DFT results

## NbIr (Pmma, orthorhombic)
SCAN results
theoretical band gap: 0.00 eV
observed: NbIr (phase not stated): band gap = 0 eV (a metal, no gap)

## MgZn$_{3}$O$_{4}$ (P3m1, trigonal), +1% uniaxial strain parallel to [0001]
PET-MAD-S 1.6 (machine-learned potential) results
strain-induced change in total energy: 0.527 meV/atom
tension-positive uniaxial stress: 1.423 GPa

## Cs$_{2}$SnCl$_{3}$I$_{3}$ (R3m, rhombohedral)
SevenNet-l3i5+D3(BJ) (machine-learned potential) results
single-crystal elastic constant C44: 4.28 GPa

## Pb$_{2}$SSe (P4/mmm, tetragonal)
PET-MAD-S 1.6 (machine-learned potential) results
ΔE$_{f}$: -0.69 eV atom⁻¹

## IrCu (R$\bar{3}$m, rhombohedral)
r²SCAN+D3(BJ) results
mean atomic volume: 12.9 A^3/atom

## MgZnO$_{2}$ (C2/m, monoclinic), -2.4% uniaxial strain parallel to [100]
DFT-PBEsol results
remark: doubtful
m$_{h}$* (harmonic average over directions): 0.929 m₀

## TiSi$_{3}$O$_{8}$ (P3m1, trigonal), (10$\bar{1}$0)-plane biaxial strain: +4.5%, cell clamped out of plane
DFT (LDA) results
m$_{h}$* (harmonic average over directions): 1.488 m₀

## CsW3Cl9 (P-3), +1.6% biaxial strain in the (0001) plane
DFT-r2SCAN results
strain-induced change in total energy: 0.454 meV/atom
mean in-plane stress (negative in compression): 0.304 GPa

## ScInN$_{2}$ (C2/m, monoclinic), shear strain of +3.38% between the [100] and [010] directions
DFT-PBE results
theoretical smallest direct gap: 1.415 eV

## WS$_{2}$, two-dimensional crystal
PBEsol+SOC results
theoretical smallest direct gap: 1.521 eV

## La2AgCuSb4 (P-4m2)
MACE-MPA-0 (machine-learned potential) results
remark: without LO-TO splitting
highest-frequency Γ mode without LO–TO splitting: 144 cm⁻¹

## Ni3Sn2Sb2 (C2/m)
DFT (LDA) results
lattice parameter along the a axis: 12.03 Å
b-axis length: 3.991 Å
unit-cell edge length c: 5.169 Å
volumetric mass density: 9.011 g/cm³
mean NN distance: 2.531 Å
interaxial angle β in the conventional cell: 102.6 °

## Ag4SrCS (P-6m2), on the lattice of Na4SrCS
DFT-PBE results
average DOS within approximately ±0.2 eV of the Fermi level: 0.338 states/eV per atom

## Ti$_{5}$CN$_{4}$ (R$\bar{3}$m, rhombohedral)
PET-MAD-S 1.6 (machine-learned potential) results
ΔE$_{f}$: -1.82 eV atom⁻¹

## δ-TaN (Fm-3m)
DFT-r2SCAN results
compression modulus: 352 GPa
observed: TaN (P-6m2): bulk modulus = 351 GPa (powder, in situ high-pressure X-ray diffraction)

## ZnSiO$_{3}$ (Imm2, orthorhombic), (010)-plane biaxial strain: +2%, cell clamped out of plane
DFT-PBEsol results
conduction-band effective mass: 0.30 m₀

## Zr$_{2}$TaNb$_{2}$N$_{5}$ (Imm2, orthorhombic), +3% uniaxial deformation along [100], cell otherwise fixed
DFT-r2SCAN results
theoretical band gap: 0.00 eV

## Ba2SrHf3O9 (P4/mmm)
DFT-r2SCAN results
conduction-band effective mass: 0.49 m₀

## SnGe3O8 (Cmmm)
DFT-PBEsol results
m$_{h}$* (harmonic average over directions): 1.343 m₀

## Au3Ag2Sn (C2/m), +1.2% biaxial strain in the (001) plane
MACE-MPA-0 (machine-learned potential) results
strain-induced change in total energy: 2.008 meV/atom
mean in-plane stress (negative in compression): 1.381 GPa

## rock-salt HfN (Fm$\bar{3}$m, cubic), at 6 gigapascals
CHGNet 0.3.0 (machine-learned potential) results
remark: without LO-TO splitting
highest-frequency Γ mode without LO–TO splitting: 265 cm⁻¹

## NbSnS$_{4}$ (P$\bar{3}$m1, trigonal)
r²SCAN+rVV10 results
average DOS within approximately ±0.2 eV of the Fermi level: 0.369 states/eV per atom

## baddeleyite-type TiO$_{2}$ (P2$_{1}$/c, monoclinic)
HSEsol results
theoretical smallest direct gap: 3.719 eV
observed: TiO2 (anatase, I41/amd): smallest direct gap = 3.5 eV

## Cu3Au-type TaIr$_{3}$
RPBE results
average DOS within approximately ±0.2 eV of the Fermi level: 0.367 states/eV per atom
Fermi-surface average of v$_{F}$: 5.946 10⁵ m/s

## LiAgCSe$_{3}$ (Cc, monoclinic)
DFT-PBEsol results
average distance from the Se site to the atoms in its nearest-neighbour shell: 1.864 Å

## MgZnW$_{2}$O$_{8}$ (P2, monoclinic)
PET-OMAD-S+D3(BJ) (machine-learned potential) results
G$_{H}$: 62.03 GPa
E$_{Hill}$: 164.2 GPa
Poisson's ratio (Hill): 0.324
longitudinal sound velocity v$_{l}$ (polycrystalline): 5.620 km/s
isotropic aggregate V$_{S}$: 2.871 km/s
Debye temperature from elastic constants: 433.7 K

## TaSe$_{2}$, two-dimensional crystal
DFT-PBE results
remark: doubtful: it includes the strain energy of another functional's geometry
ΔE$_{f}$: -0.80 eV atom⁻¹

## Sn$_{3}$S$_{5}$Se (P3m1, trigonal), +1% uniaxial strain parallel to [11$\bar{2}$0]
PBE+D3(BJ) results
lattice parameter along the a axis: 3.699 Å
unit-cell edge length c: 17.45 Å
volumetric mass density: 4.754 g/cm³
mean NN distance: 2.596 Å
shortest Se–X distance (X in the first shell): 2.684 Å
maximum distance from Se to its first-shell neighbors: 2.694 Å

## Cd$_{2}$SeTe (R3m, rhombohedral), ε$_{biax}$ = -3% in the (0001) plane
DFT-PBE results
strain-induced change in total energy: 14.41 meV/atom
mean in-plane stress (negative in compression): -2.248 GPa

## NiAs-type CrTe, treated as non-magnetic
DFT-PBE results
average DOS within approximately ±0.4 eV of the Fermi level: 1.109 states/eV per atom

## SrCaSn2O6 (P4/mmm)
SevenNet-l3i5 (machine-learned potential) results
mean atomic volume: 13.7 A^3/atom

## SiGe (P6$_{3}$/mmc, hexagonal)
GFN1-xTB (tight binding) results
compression modulus: 105 GPa